Calculations on Ge2SeTe [R3m] with sX-LDA yield a calculated band-gap energy of 0.32 eV.
With DFT (r2SCAN), we obtain for EuCa3Zn2 [P4mm] a calculated band-gap energy of 0.00 eV.
With DFT (r2SCAN), we obtain for NbMo2 [P4/nmm] a calculated band-gap energy of 0.00 eV.
With DFT (PBEsol), we obtain for molybdenum triselenide [Imma] a calculated band-gap energy of 0.00 eV.
With HISS, we obtain for InGa2P3 [Pmm2] (lattice fixed to that of InGa2As3) a calculated band-gap energy of 1.61 eV.
With PBEsol+D3(BJ), we obtain for fluorite-type strontium bromide a calculated band-gap energy of 4.01 eV.
With DFT (PBEsol), we obtain for AlP [P42/mnm] (+1.5% biaxial strain in the (100) plane, other dimensions held) a calculated band-gap energy of 1.64 eV. Experiment gives unstrained AlP (F-43m) a band gap of 2.43 eV.
Calculations on CsRbTeF6 [P3] (+1% equibiaxial strain in (0001), other strain components zero) with DFT (LDA) yield a calculated band-gap energy of 4.16 eV.
With hybrid DFT (HSE06), we obtain for CaZn3SeTe3 [R3m] (ε_biax = +1.6% in the (0001) plane) a calculated band-gap energy of 2.16 eV.
Calculations on HfSnO4 [Cmmm] (-4.5% equibiaxial strain in (001), other strain components zero) with DD-r2SCANH yield a calculated band-gap energy of 5.85 eV.
With DD-RSH-CAM, we obtain for Tl2CdZnF6 [Fm-3m] a calculated band-gap energy of 6.69 eV.
With hybrid DFT (HSE06), we obtain for SnGe2SeTe2 [Cm] a calculated band-gap energy of 0.72 eV.
Calculations on Ti4CN3 [Pmmm] (lattice fixed to that of Zr4CN3) with PBEsol+DMFT yield a calculated band-gap energy of 0.00 eV.
With DFT (PBEsol), we obtain for In3GaAl2Sb6 [Pmm2] a calculated band-gap energy of 0.19 eV.
Calculations on Pb2Sb2STe4 [R3m] with TASK yield a calculated band-gap energy of 0.31 eV.
With hybrid DFT (HSE06), we obtain for SnGe7 [I-42m] (remark: doubtful) a calculated band-gap energy of 0.33 eV. Experimentally, SnGe7 (alloy, Fd-3m) has a band gap of 0.46 eV (film, 295 K, photoluminescence peak).
Calculations on InBP2 [R3m] (-1.2% uniaxial strain along [1-100]) with DFT (r2SCAN) (remark: doubtful: the gap is so narrow that the bands may be crossed or inverted) yield a calculated band-gap energy of 0.08 eV.
With LDA (VWN), we obtain for titanium monoselenide [P6_3/mmc] (+0.5% uniaxial strain parallel to [0001]) a calculated band-gap energy of 0.00 eV.
Calculations on CuAuMg6Zn4 [Imm2] with HSEsol yield a calculated band-gap energy of 0.00 eV.
Calculations on CdTiWO6 [P312] with B3LYP yield a calculated band-gap energy of 4.49 eV.
Calculations on 3R-molybdenum ditelluride (+3% equibiaxial strain in (0001), other strain components zero) with hybrid DFT (HSE06) yield a calculated band-gap energy of 0.86 eV. As measured, unstrained MoTe2 (2H, P63/mmc) has a band gap of 1.0 eV.
Calculations on strontium disilicide [P6_3mc] (lattice fixed to that of BaSi2) with HISS+SOC yield a calculated band-gap energy of 0.00 eV. In experiments on unstrained SrSi2 (P4332), the band gap is 0.04 eV (polycrystal, electrical transport).
Calculations on AgIn2AsSe2 [I-4m2] (on the lattice of AgIn2PSe2) with MN15-L yield a calculated band-gap energy of 0.26 eV.
Calculations on HfZrNi4Al2 [P-6m2] with HSE12s+SOC yield a calculated band-gap energy of 0.00 eV.